Q: What does r²SCANh give for Sr₂Nb₅O₉ (P4/mmm, tetragonal)?
A: The calculated band gap is 0.00 eV.

Task: estimate the the Boltzmann equation for a metal (r²SCAN, scaled by Ziman's formula, with PBEsol's spin-orbit correction) result for HfNi4P2 (P42/mnm).
Answer: phonon-limited resistivity at 77 K by Ziman's formula in r2SCAN, with any correction for spin-orbit coupling 6.02 μΩ cm

Task: estimate the r²SCAN+rVV10 result for ordered AlSb₀.₂₅As₀.₇₅ (P4̄3m, cubic).
Answer: bulk modulus 71 GPa

Task: estimate the r²SCAN, for the best-conducting or the mean polarisation result for La₃SCl₃ (I4₁32, cubic) (remark: above a zero of ε1 at 2.40 eV that is too damped to count).
Answer: energy of the lowest plasmon for the best-conducting or the mean polarisation 11.15 eV

Task: estimate the r²SCAN+rVV10 result for BaAgBiSe₃ (Cmcm, orthorhombic).
Answer: net magnetic moment 0.00 μB/atom

Q: What does DFT-HSE06 give for β-indium monoselenide?
A: The calculated band gap is 0.87 eV.
Measurements on it find a band gap of 1.34 eV (12 K, photoluminescence).

Q: What does r²SCANh give for Zn₂GeSiP₄ (I4̄, tetragonal)?
A: The electronic permittivity is 9.35, the lowest optical vibration at Γ is 107 cm⁻¹ and the highest vibration at Γ, with the longitudinal shift is 496 cm⁻¹.

Q: What does r²SCAN+rVV10 give for SiSe₂ (silicon diselenide) (P3̄m1, trigonal)?
A: The lattice thermal conductivity in its best direction at 300 K by the Boltzmann equation in r2SCAN is 19.34 W/(m K).

Q: What does DFT-r2SCAN give for zinc-blende CdSe (F-43m)?
A: The lattice thermal conductivity along a at 300 K by the Boltzmann equation in r2SCAN is 8.27 W/(m K), the lattice thermal conductivity along b at 300 K by the Boltzmann equation in r2SCAN is 8.27 W/(m K), the lattice thermal conductivity along c at 300 K by the Boltzmann equation in r2SCAN is 8.27 W/(m K), the free path beyond which half of the heat is carried at 300 K by the Boltzmann equation in r2SCAN is 195.3 nm, the mean lattice thermal conductivity with one isotope of each element at 300 K by the Boltzmann equation in r2SCAN is 8.53 W/(m K) and the share of the heat-carrying phonons' scattering that is by four-phonon collisions at 300 K by the Boltzmann equation in r2SCAN is 37.0 %.
When CdSe (hexagonal, point group 6mm, P63mc) is measured, the thermal conductivity is 6.2 W/(m K) (single crystal, in the basal plane, 293 K) and the thermal conductivity is 6.9 W/(m K) (single crystal, along c, 293 K).

Task: estimate the phonons alone in r²SCAN, at 300 K result for spinel CuRh2S4 (Fd-3m).
Answer: mean free path of electrons at 300 K in r2SCAN 1.4 nm

Q: What does PBEsol with the coupling to phonons give for Sr₃Cu₂Si₃ (Amm2, orthorhombic)?
A: The Sommerfeld coefficient γ is 20.09 mJ/(mol K²).

Q: What does the Bethe-Salpeter equation for an X-ray absorption spectrum (on r²SCAN's bands) give for Ba₃P₄ (Fdd2, orthorhombic) (remark: at one of P's 2 sites)?
A: The cross-section at the first peak of the P K edge by the Bethe-Salpeter equation is 0.27 Mb.